Computed values

DFT (r2SCAN) gives SrSbAs2 [C2/m] a D_calc of 5.207 g/cc, a mean nearest-neighbour distance of 2.677 angstrom, a unit cell dimension a of 12.48 angstrom, a b lattice parameter of 8.131 angstrom, a unit cell dimension c of 4.895 angstrom and a cell angle beta (conventional cell) of 112.7 degrees.

DFT-LDA predicts that rock-salt CaO [Fm-3m, No. 225] (under biaxial strain of -0.8% in the (111) plane) has a lowest optical phonon frequency at Γ (imaginary shown as negative) of 299.1 1/cm, a one-third of the trace of the high-frequency dielectric tensor of 3.884, an orientationally averaged refractive index in the long-wavelength limit of 1.971 and a signed birefringence (n_ε − n_ω) of 0.006. Experimentally, unstrained CaO (Fm-3m) has an electronic permittivity of 3.28 (square of refractive index) and a refractive index of 1.837 (at 600 nm).